DFT results

Experiment gives ZnGeN2 (Pna21) a volume of 11.40 Å³/atom (diffraction). Calculations on ZnGeN2 [R3m, No. 160] with SevenNet-0 (machine-learned potential) yield a volume per atom of 11.9 Å³/atom.
Measurements on Co (Fm-3m) find a volume of 11.17 Å³/atom (diffraction). Calculations on β-Co with PBEsol yield a volume per atom of 10.5 Å³/atom.
With MACE-MPA-0 (machine-learned potential), we obtain for HfWO4 [I-4m2] (remark: doubtful: it relaxed to a cell whose proportions differ from the given one's by over 8%) a volume per atom of 14.1 Å³/atom.
In experiments on Bi2Se3 (R-3m), the volume is 28.38 Å³/atom (diffraction). With PET-OMat-S+D3(BJ) (machine-learned potential), we obtain for rhombohedral Bi2Se3 [R-3m] a volume per atom of 28.4 Å³/atom.
With r2SCAN, we obtain for Ta3CP2 [R32, No. 155] a volume per atom of 14.4 Å³/atom.
With PBE, we obtain for In3AlP3As [Cm, No. 8] a volume per atom of 25.7 Å³/atom.
Calculations on VCrB4 [Immm, No. 71] with PBEsol yield a volume per atom of 7.5 Å³/atom.
With PBEsol, we obtain for In2H2ClF3 [Fmmm, No. 69] a volume per atom of 18.3 Å³/atom.
Calculations on RuAl2 [I4/mmm, No. 139] with PET-OMAD-S (machine-learned potential) yield a volume per atom of 13.7 Å³/atom.
Calculations on InGaBAs3 [P3m1] with PET-OMAD-S (machine-learned potential) yield a volume per atom of 21.2 Å³/atom.
With PBEsol, we obtain for LiAgCo2O4 [C2/m] a volume per atom of 9.3 Å³/atom.
Calculations on InGa3O6 [R3, No. 146] with PBEsol yield a volume per atom of 10.4 Å³/atom.
Calculations on Mg2CdCl6 [P-31m, No. 162] with PBEsol+D3(BJ) yield a volume per atom of 21.8 Å³/atom.
In experiments on Au2O3 (Fdd2), the volume is 12.95 Å³/atom (diffraction). With PET-OMAD-S (machine-learned potential), we obtain for Au2O3 [Fdd2, No. 43] a volume per atom of 13.0 Å³/atom.
Measurements on BeCl2 (Ibam) find a volume of 22.58 Å³/atom (diffraction). Calculations on alpha-BeCl2 with PBEsol+D3 yield a volume per atom of 20.6 Å³/atom.
Measurements on LiCl (Fm-3m) find a volume of 17.00 Å³/atom (diffraction). With PET-OMAD-S (machine-learned potential), we obtain for B1 LiCl a volume per atom of 16.2 Å³/atom.